Relaxed structures from a DFT study of vanadium (V, which isn't a vacancy) on Mo's site in MoS2 (R3m)

They can include metastable forms and reference structures, such as a clean host or a free molecule. Learned potentials proposed many of the starting structures, and made any amorphous part.

A periodic cell (Mo15S32V, charge +1), relaxed in r2SCAN+rVV10:
48
Lattice="6.3508 -3.6667 -6.1949 0 7.3333 -6.1949 6.3508 3.6667 6.1949" pbc="T T T"
S 6.355 3.666 -7.75
S 4.77 0.923 -7.748
Mo 4.77 -0.911 -6.195
Mo 7.938 -0.911 -6.193
Mo 3.182 1.834 -6.196
Mo 6.354 1.835 -6.196
Mo 4.765 4.58 -6.202
Mo 7.943 4.58 -6.202
Mo 3.184 7.329 -6.198
Mo 6.354 7.329 -6.199
S 6.353 -1.857 -4.678
S 1.556 6.441 -4.687
S 4.765 6.419 -4.652
S 7.944 6.419 -4.651
S 11.152 6.442 -4.688
S 4.77 0.929 -4.643
S 7.938 0.93 -4.641
S 3.18 3.677 -4.648
S 6.354 3.678 -4.648
S 9.529 3.679 -4.647
S 4.766 -0.918 -1.554
S 7.942 -0.919 -1.555
S 1.59 4.589 -1.551
S 3.177 7.331 -1.556
S 6.355 7.331 -1.555
S 9.532 7.331 -1.557
S 1.56 -0.899 -1.519
S 0.005 1.806 -1.52
S 3.174 1.837 -1.546
S 6.353 1.835 -1.546
S 9.534 1.836 -1.549
S 4.764 4.584 -1.546
S 7.944 4.584 -1.549
Mo 9.523 -0.004 -0.005
Mo 4.76 2.747 0.005
Mo 7.948 2.747 0.002
Mo 3.176 5.502 0.001
Mo 6.354 5.5 0
Mo 4.765 8.244 -0.008
Mo 7.944 8.244 -0.008
S 3.172 1.839 1.549
S 6.356 1.837 1.547
S 9.537 1.839 1.547
S 7.946 4.592 1.55
S 6.355 7.345 1.545
S 4.765 4.593 1.552
S 4.799 2.767 4.674
V 6.354 3.664 6.188

A periodic cell (Mo15S32V, charge +1, atomic moments summing to 1.8 μB), relaxed in r2SCAN+rVV10 with forces of up to 0.26 eV/Å left:
48
Lattice="6.3508 -3.6667 -6.1949 0 7.3333 -6.1949 6.3508 3.6667 6.1949" pbc="T T T"
S 3.185 3.67 -7.752
S 6.355 -1.852 -7.719
S 4.769 0.921 -7.748
S 6.354 3.675 -7.748
Mo 4.77 -0.911 -6.196
Mo 7.94 -0.912 -6.196
Mo 6.354 1.834 -6.197
Mo 1.606 4.578 -6.195
Mo 4.765 4.585 -6.198
Mo 7.944 4.586 -6.198
Mo 11.101 4.579 -6.195
Mo 6.354 7.33 -6.193
S 6.354 -1.861 -4.675
S 1.559 6.437 -4.678
S 11.149 6.437 -4.68
S 4.768 0.923 -4.646
S 7.941 0.923 -4.646
S 3.184 3.667 -4.643
S 6.354 3.672 -4.645
S 9.524 3.668 -4.644
S 4.767 6.418 -4.641
S 7.941 6.418 -4.641
S 4.768 -0.915 -1.555
S 7.94 -0.916 -1.556
S 3.173 1.832 -1.556
S 9.537 1.834 -1.557
S 1.589 4.587 -1.553
S 4.765 4.586 -1.557
S 7.944 4.586 -1.557
S 3.174 7.336 -1.557
S 1.558 -0.891 -1.519
S 6.354 1.835 -1.548
S 6.355 7.34 -1.547
V 0.006 0 -0.005
Mo 3.189 0.003 -0.003
Mo 9.517 0.001 -0.004
Mo 4.754 2.748 -0.005
Mo 7.955 2.748 -0.006
Mo 3.184 5.501 -0.005
Mo 6.354 5.503 -0.008
Mo 9.524 5.501 -0.004
S 6.354 1.839 1.544
S 4.767 4.585 1.549
S 7.941 4.584 1.548
S 6.354 7.343 1.541
S 3.178 1.833 1.554
S 9.532 1.832 1.552
S 4.801 2.776 4.677

A periodic cell (Mo15S32V, charge -1), relaxed in r2SCAN+rVV10:
48
Lattice="6.3508 -3.6667 -6.1949 0 7.3333 -6.1949 6.3508 3.6667 6.1949" pbc="T T T"
S 4.782 0.922 -7.752
S 3.19 3.679 -7.752
S 6.366 3.676 -7.75
Mo 4.776 -0.909 -6.195
Mo 3.195 1.844 -6.197
Mo 6.366 1.842 -6.197
Mo 1.602 4.59 -6.196
Mo 4.778 4.592 -6.197
Mo 7.954 4.592 -6.197
S 6.365 -1.864 -4.666
S 1.566 6.446 -4.668
S 11.163 6.444 -4.667
S 4.782 0.923 -4.64
S 7.95 0.924 -4.64
S 3.19 3.679 -4.64
S 6.366 3.676 -4.643
S 9.541 3.679 -4.64
S 4.774 6.424 -4.64
S 7.957 6.424 -4.641
S 4.774 -0.909 -1.556
S 7.958 -0.909 -1.555
S 3.188 1.84 -1.553
S 6.366 1.84 -1.552
S 9.544 1.839 -1.554
S 1.599 4.59 -1.557
S 4.776 4.594 -1.553
S 7.955 4.593 -1.553
S 3.191 7.346 -1.557
S 6.365 7.347 -1.554
S 1.565 -0.888 -1.526
S 0.013 1.803 -1.529
V 0.012 0.008 0.001
Mo 3.191 0.009 0
Mo 6.366 0.003 -0.001
Mo 9.541 0.01 0
Mo 1.602 2.76 0
Mo 4.777 2.759 -0.001
Mo 7.955 2.758 -0.001
Mo 3.185 5.512 -0.002
Mo 6.365 5.512 -0.001
Mo 4.777 8.258 -0.001
S 3.189 1.841 1.554
S 6.366 1.84 1.552
S 9.543 1.84 1.555
S 4.776 4.594 1.552
S 7.956 4.594 1.552
S 6.365 7.346 1.554
S 4.813 2.779 4.668

A periodic cell (Mo15S32V, atomic moments summing to 0.9 μB), relaxed in r2SCAN+rVV10:
48
Lattice="6.3508 -3.6667 -6.1949 0 7.3333 -6.1949 6.3508 3.6667 6.1949" pbc="T T T"
S 4.77 0.921 -7.751
S 3.18 3.668 -7.753
S 6.354 3.667 -7.752
Mo 4.768 -0.911 -6.195
Mo 7.94 -0.911 -6.194
Mo 3.182 1.836 -6.197
Mo 6.354 1.836 -6.197
Mo 4.766 4.582 -6.201
Mo 7.943 4.582 -6.201
S 6.354 -1.862 -4.674
S 1.556 6.44 -4.681
S 11.152 6.44 -4.681
S 4.77 0.925 -4.641
S 7.938 0.925 -4.641
S 3.18 3.675 -4.645
S 6.354 3.674 -4.646
S 9.529 3.675 -4.645
S 4.764 6.417 -4.647
S 7.945 6.418 -4.648
S 4.765 -0.917 -1.556
S 7.943 -0.917 -1.556
S 3.175 1.836 -1.551
S 9.534 1.836 -1.552
S 1.588 4.587 -1.555
S 4.764 4.585 -1.551
S 7.944 4.585 -1.552
S 3.178 7.334 -1.558
S 6.354 7.335 -1.556
S 1.558 -0.896 -1.523
S 0.004 1.804 -1.524
S 6.354 1.835 -1.549
V 0.003 0 -0.005
Mo 3.183 -0.001 -0.003
Mo 6.354 -0.003 -0.003
Mo 9.526 -0.001 -0.004
Mo 4.762 2.749 0.002
Mo 7.946 2.749 0.001
Mo 3.176 5.503 -0.001
Mo 6.354 5.502 -0.001
Mo 4.766 8.247 -0.006
Mo 7.943 8.247 -0.006
S 6.355 1.835 1.55
S 6.354 7.341 1.548
S 3.174 1.836 1.551
S 9.535 1.836 1.55
S 4.765 4.59 1.552
S 7.945 4.59 1.551
S 4.801 2.77 4.671

A periodic cell (Mo31S64V, charge -1), relaxed in r2SCAN+rVV10:
96
Lattice="-12.7017 0 0 -6.3508 -11 0 -6.3508 -3.6667 12.3898" pbc="T T T"
Mo -9.526 -10.999 0.001
Mo -11.113 -8.25 0
Mo -7.94 -8.251 0.001
Mo -14.29 -8.25 0
Mo -4.763 -8.249 0
Mo -12.702 -5.498 0
Mo -9.525 -5.499 0
Mo -6.351 -5.5 0
Mo -3.177 -5.499 0
Mo -11.115 -2.751 0
Mo -1.588 -2.75 0
Mo -7.939 -2.75 0
Mo -4.763 -2.75 0
Mo -9.525 0.001 0.001
Mo -6.351 -0.002 0
V -0.003 -0.001 0.002
S -6.351 -9.206 1.53
S -11.151 -0.896 1.528
S -1.553 -0.897 1.528
S -15.879 -9.167 1.555
S -12.702 -9.167 1.555
S -9.524 -9.168 1.556
S -14.29 -6.415 1.554
S -11.114 -6.416 1.554
S -7.937 -6.42 1.555
S -4.765 -6.419 1.556
S -12.702 -3.662 1.555
S -9.528 -3.663 1.556
S -6.351 -3.667 1.555
S -3.174 -3.663 1.555
S -7.942 -0.917 1.556
S -4.76 -0.916 1.555
S -19.053 -11 4.64
S -15.878 -11 4.64
S -12.702 -11 4.641
S -9.526 -11 4.64
S -17.466 -8.25 4.64
S -7.938 -8.25 4.64
S -14.29 -8.25 4.641
S -11.114 -8.25 4.641
S -15.878 -5.499 4.641
S -12.702 -5.499 4.641
S -9.526 -5.499 4.641
S -6.351 -5.499 4.642
S -14.29 -2.749 4.64
S -11.114 -2.749 4.64
S -7.939 -2.75 4.642
S -4.764 -2.75 4.642
Mo -17.465 -10.083 6.194
Mo -14.29 -10.084 6.195
Mo -11.114 -10.084 6.195
Mo -7.939 -10.083 6.194
Mo -15.878 -7.333 6.195
Mo -12.702 -7.333 6.195
Mo -9.526 -7.333 6.195
Mo -6.351 -7.333 6.195
Mo -14.29 -4.583 6.195
Mo -11.114 -4.583 6.195
Mo -7.939 -4.583 6.196
Mo -4.764 -4.583 6.196
Mo -12.702 -1.833 6.194
Mo -9.526 -1.833 6.195
Mo -6.351 -1.833 6.196
Mo -3.176 -1.833 6.195
S -19.053 -11 7.75
S -15.878 -11 7.75
S -11.114 -2.749 7.75
S -12.702 -11.001 7.752
S -9.526 -11 7.75
S -17.465 -8.25 7.75
S -14.29 -8.25 7.75
S -11.114 -8.25 7.75
S -7.939 -8.25 7.75
S -15.878 -5.499 7.752
S -12.702 -5.5 7.75
S -9.525 -5.499 7.752
S -6.351 -5.5 7.752
S -14.29 -2.749 7.75
S -7.939 -2.75 7.752
S -4.764 -2.75 7.752
S -22.23 -12.835 10.838
S -19.052 -12.834 10.837
S -15.874 -12.836 10.837
S -20.641 -10.082 10.837
S -17.465 -10.083 10.837
S -14.288 -10.087 10.836
S -11.116 -10.086 10.836
S -19.053 -7.328 10.836
S -15.879 -7.33 10.836
S -12.702 -7.333 10.836
S -9.525 -7.33 10.836
S -14.293 -4.583 10.836
S -11.11 -4.583 10.836
S -12.703 -12.872 10.861
S -17.502 -4.563 10.864
S -7.904 -4.563 10.864

A periodic cell (Mo15S32V, net moment 1 μB), relaxed in HSE06:
48
Lattice="6.3508 -3.6667 -6.1949 0 7.3333 -6.1949 6.3508 3.6667 6.1949" pbc="T T T"
S 6.354 -1.862 -7.7
S 4.769 0.922 -7.731
S 7.939 0.921 -7.731
S 3.18 3.669 -7.734
S 6.354 3.668 -7.733
S 9.528 3.668 -7.734
S 1.557 6.438 -7.699
S 4.765 6.417 -7.731
S 7.943 6.417 -7.732
S 11.151 6.437 -7.7
Mo 4.769 -0.912 -6.195
Mo 3.183 1.835 -6.197
Mo 6.355 1.836 -6.197
Mo 4.766 4.581 -6.201
Mo 7.943 4.582 -6.201
Mo 6.355 7.33 -6.198
S 6.354 -1.862 -4.693
S 4.77 0.925 -4.66
S 7.938 0.925 -4.66
S 3.18 3.675 -4.664
S 6.354 3.674 -4.665
S 9.529 3.675 -4.664
S 1.556 6.44 -4.7
S 4.765 6.417 -4.666
S 7.945 6.418 -4.667
S 11.153 6.44 -4.7
S 3.174 1.837 -1.531
S 6.353 1.836 -1.53
S 9.534 1.837 -1.532
S 4.764 4.586 -1.532
S 7.944 4.586 -1.532
S 6.354 7.335 -1.537
V 0.003 -0.001 -0.005
Mo 3.183 -0.002 -0.003
Mo 9.526 -0.002 -0.004
Mo 4.763 2.748 0.002
Mo 7.946 2.748 0.001
Mo 1.59 2.755 0
Mo 3.176 5.502 -0.001
Mo 6.354 5.501 -0.001
Mo 4.766 8.246 -0.006
Mo 7.943 8.246 -0.006
S 3.174 1.836 1.532
S 6.355 1.835 1.531
S 9.535 1.836 1.531
S 4.765 4.59 1.533
S 7.945 4.59 1.532
S 6.354 7.341 1.529

A periodic cell (Mo15S32V, charge -1), relaxed in HSE06 with forces of up to 0.10 eV/Å left:
48
Lattice="6.3508 -3.6667 -6.1949 0 7.3333 -6.1949 6.3508 3.6667 6.1949" pbc="T T T"
S 4.781 0.923 -7.733
S 3.189 3.68 -7.732
S 6.365 3.676 -7.731
Mo 4.777 -0.91 -6.195
Mo 3.195 1.844 -6.197
Mo 6.366 1.841 -6.197
Mo 1.602 4.59 -6.196
Mo 4.778 4.591 -6.197
Mo 7.955 4.591 -6.197
S 6.365 -1.864 -4.685
S 4.782 0.923 -4.659
S 7.951 0.924 -4.659
S 3.19 3.679 -4.659
S 6.366 3.676 -4.662
S 9.541 3.679 -4.659
S 1.566 6.446 -4.687
S 4.775 6.424 -4.659
S 7.957 6.424 -4.66
S 11.163 6.444 -4.686
S 1.565 -0.887 -1.507
S 4.773 -0.908 -1.536
S 7.957 -0.908 -1.536
S 0.013 1.803 -1.51
S 3.187 1.841 -1.534
S 6.365 1.84 -1.533
S 9.543 1.84 -1.535
S 1.599 4.591 -1.538
S 4.776 4.595 -1.534
S 7.955 4.594 -1.534
S 3.19 7.347 -1.538
S 6.364 7.347 -1.535
V 0.012 0.007 0.001
Mo 3.192 0.008 0
Mo 6.366 0.002 -0.001
Mo 9.541 0.009 0
Mo 1.603 2.759 0
Mo 4.777 2.758 -0.001
Mo 7.955 2.757 -0.001
Mo 3.185 5.512 -0.002
Mo 6.366 5.511 -0.001
Mo 4.778 8.257 -0.001
S 3.189 1.841 1.535
S 6.366 1.84 1.533
S 9.543 1.84 1.536
S 4.776 4.594 1.533
S 7.956 4.594 1.533
S 6.365 7.346 1.535
S 4.812 2.779 4.687

A periodic cell (Mo15S32V, charge +1), relaxed in HSE06 with forces of up to 0.11 eV/Å left:
48
Lattice="6.3508 -3.6667 -6.1949 0 7.3333 -6.1949 6.3508 3.6667 6.1949" pbc="T T T"
S 6.355 -1.86 -7.696
S 4.77 0.923 -7.729
S 7.94 0.923 -7.727
S 3.181 3.665 -7.733
S 6.354 3.666 -7.731
S 9.528 3.665 -7.731
S 1.56 6.435 -7.695
S 4.766 6.416 -7.729
S 7.941 6.415 -7.731
S 11.149 6.434 -7.697
Mo 4.77 -0.912 -6.195
Mo 7.938 -0.912 -6.193
Mo 3.182 1.833 -6.196
Mo 6.354 1.835 -6.196
Mo 4.765 4.579 -6.202
Mo 7.943 4.579 -6.202
Mo 3.184 7.329 -6.198
Mo 6.355 7.329 -6.199
Mo 9.524 7.328 -6.2
S 6.353 -1.857 -4.697
S 4.77 0.929 -4.662
S 7.938 0.93 -4.66
S 3.18 3.677 -4.668
S 6.354 3.678 -4.668
S 9.529 3.679 -4.666
S 1.556 6.441 -4.706
S 4.765 6.419 -4.671
S 7.944 6.419 -4.67
S 11.152 6.442 -4.707
S 3.174 1.837 -1.527
S 6.352 1.836 -1.527
S 9.534 1.837 -1.53
S 4.764 4.585 -1.527
S 7.943 4.585 -1.53
S 6.354 7.332 -1.535
Mo 4.761 2.746 0.005
Mo 7.948 2.746 0.002
Mo 3.177 5.501 0.001
Mo 6.354 5.499 0
Mo 4.766 8.243 -0.008
Mo 7.944 8.243 -0.008
S 3.172 1.839 1.53
S 6.356 1.837 1.528
S 9.537 1.839 1.528
S 4.765 4.593 1.533
S 7.946 4.592 1.531
S 6.355 7.345 1.526
V 6.354 3.663 6.188

A periodic cell (Mo15S32V, net moment 1 μB), relaxed in DD-RSH-CAM with forces of up to 0.11 eV/Å left:
48
Lattice="6.3508 -3.6667 -6.1949 0 7.3333 -6.1949 6.3508 3.6667 6.1949" pbc="T T T"
S 6.354 -1.848 -7.694
S 4.768 0.928 -7.733
S 7.94 0.928 -7.733
S 3.181 3.667 -7.735
S 6.354 3.669 -7.734
S 9.526 3.666 -7.735
S 1.567 6.433 -7.694
S 4.77 6.416 -7.732
S 7.938 6.416 -7.732
S 11.142 6.433 -7.695
Mo 4.769 -0.903 -6.196
Mo 7.94 -0.903 -6.195
Mo 3.18 1.835 -6.197
Mo 6.355 1.839 -6.196
Mo 4.766 4.581 -6.2
Mo 7.943 4.581 -6.2
Mo 3.193 7.328 -6.198
Mo 9.516 7.328 -6.199
S 6.354 -1.85 -4.699
S 4.769 0.929 -4.658
S 7.94 0.929 -4.658
S 3.182 3.67 -4.663
S 6.354 3.673 -4.663
S 9.527 3.671 -4.663
S 1.565 6.434 -4.704
S 4.77 6.415 -4.665
S 7.94 6.415 -4.665
S 11.143 6.434 -4.704
S 3.171 1.836 -1.533
S 6.354 1.838 -1.533
S 9.536 1.836 -1.533
S 4.764 4.585 -1.534
S 7.943 4.585 -1.534
S 6.354 7.334 -1.539
Mo 6.355 0.003 -0.003
Mo 4.76 2.747 0.001
Mo 7.949 2.747 0
Mo 3.179 5.502 -0.001
Mo 6.355 5.499 -0.002
Mo 4.765 8.243 -0.006
Mo 7.944 8.243 -0.006
S 3.171 1.835 1.533
S 6.355 1.836 1.532
S 9.537 1.835 1.532
S 4.765 4.587 1.534
S 7.944 4.587 1.534
S 6.354 7.338 1.531
V 6.354 3.664 6.19

A periodic cell (Mo15S32V, charge -1), relaxed in DD-RSH-CAM:
48
Lattice="6.3508 -3.6667 -6.1949 0 7.3333 -6.1949 6.3508 3.6667 6.1949" pbc="T T T"
S 4.781 0.923 -7.732
S 3.188 3.68 -7.732
S 6.364 3.676 -7.729
Mo 4.774 -0.911 -6.196
Mo 3.195 1.844 -6.197
Mo 6.366 1.839 -6.197
Mo 1.599 4.587 -6.196
Mo 4.776 4.591 -6.196
Mo 7.955 4.591 -6.196
S 6.366 -1.869 -4.69
S 4.781 0.922 -4.66
S 7.949 0.922 -4.66
S 3.189 3.679 -4.659
S 6.365 3.675 -4.663
S 9.542 3.679 -4.66
S 1.561 6.448 -4.693
S 4.773 6.425 -4.661
S 7.958 6.424 -4.661
S 11.17 6.448 -4.693
S 1.56 -0.884 -1.501
S 4.772 -0.908 -1.535
S 7.958 -0.908 -1.535
S 0.014 1.799 -1.505
S 3.189 1.842 -1.536
S 6.365 1.841 -1.533
S 9.542 1.842 -1.535
S 1.598 4.589 -1.537
S 4.775 4.594 -1.534
S 7.955 4.594 -1.534
S 3.19 7.347 -1.537
S 6.365 7.345 -1.536
V 0.015 0.01 0
Mo 3.191 0.014 0
Mo 6.366 0.003 -0.001
Mo 9.541 0.013 0
Mo 1.608 2.756 -0.001
Mo 4.778 2.758 -0.001
Mo 7.954 2.758 -0.001
Mo 3.186 5.51 -0.002
Mo 6.366 5.508 -0.001
Mo 4.781 8.253 -0.001
S 3.19 1.842 1.536
S 6.366 1.84 1.533
S 9.542 1.842 1.536
S 4.776 4.594 1.533
S 7.956 4.594 1.533
S 6.366 7.343 1.535
S 4.819 2.783 4.694

A periodic cell (Mo15S32V, charge +1), relaxed in DD-RSH-CAM:
48
Lattice="6.3508 -3.6667 -6.1949 0 7.3333 -6.1949 6.3508 3.6667 6.1949" pbc="T T T"
S 6.355 -1.862 -7.691
S 4.769 0.925 -7.729
S 7.94 0.925 -7.728
S 3.18 3.666 -7.733
S 6.354 3.667 -7.73
S 9.528 3.666 -7.732
S 1.557 6.439 -7.689
S 4.769 6.415 -7.73
S 7.939 6.415 -7.73
S 11.152 6.438 -7.69
Mo 4.77 -0.909 -6.195
Mo 7.94 -0.909 -6.194
Mo 3.18 1.834 -6.196
Mo 6.354 1.834 -6.196
Mo 4.763 4.579 -6.202
Mo 7.946 4.579 -6.202
Mo 3.193 7.328 -6.198
Mo 9.516 7.329 -6.2
S 6.354 -1.859 -4.702
S 4.769 0.93 -4.661
S 7.939 0.93 -4.66
S 3.18 3.676 -4.666
S 6.354 3.677 -4.668
S 9.529 3.677 -4.666
S 1.554 6.444 -4.713
S 4.768 6.417 -4.669
S 7.942 6.418 -4.67
S 11.155 6.445 -4.714
S 3.173 1.838 -1.529
S 6.353 1.838 -1.527
S 9.535 1.838 -1.53
S 4.763 4.584 -1.529
S 7.944 4.585 -1.53
S 6.354 7.331 -1.537
Mo 6.355 0 -0.003
Mo 4.757 2.744 0.004
Mo 7.951 2.745 0.002
Mo 3.178 5.501 0
Mo 6.354 5.498 -0.001
Mo 4.767 8.241 -0.008
Mo 7.942 8.241 -0.007
V 6.354 10.994 -0.008
S 3.172 1.839 1.531
S 6.355 1.839 1.529
S 9.537 1.839 1.529
S 4.765 4.591 1.533
S 7.945 4.591 1.532
S 6.354 7.341 1.528
